VSSe (P3m1), freestanding sheet, 1 ML; RPBE (remark: doubtful); calculated E_g 0.00 eV
Pd2As3P (P1); DFT-LDA; calculated E_g 0.26 eV
ordered Na1.5Li0.5CO3 (Cm); HSE06@PBE; calculated E_g 5.62 eV
Al2GaAs3 (100) surface (I-4m2), 4.0 Å thick layer; HSE06 hybrid DFT; calculated E_g 2.48 eV
MgCd3ZnTe5 (R3m); DFT (PBEsol); calculated E_g 0.84 eV
Y3Au3Se4S2 (R3); HSE06 hybrid DFT; calculated E_g 0.70 eV
CrB (chromium monoboride) (Cmcm), (001) face, 10.1 Å thick layer; DFT-LDA (remark: doubtful); calculated E_g 0.00 eV; vs lab value: bulk CrB (orthorhombic, Bf type, Cmcm): band gap = 0 eV (metallic, no gap)
ordered CsPbBr2.5Cl0.5 (I4/mmm); HSE06@PBE; calculated E_g 2.19 eV
monoclinic niobium ditelluride (010) surface (C2/m), 7.2 Å thick layer; rev-vdW-DF2; calculated E_g 0.00 eV; vs lab value: bulk NbTe2 (C2/m): band gap = 0 eV (a metal, no gap)
Cd2Pb5SnSe2Te6 (Fmmm); optB88-vdW; calculated E_g 0.00 eV
LiI (lithium iodide) (Fm-3m); DFT-LDA; calculated E_g 4.26 eV; vs lab value: band gap = 6.1 eV (NaCl structure)
AgAu2 (Immm); DFT-LDA; calculated E_g 0.00 eV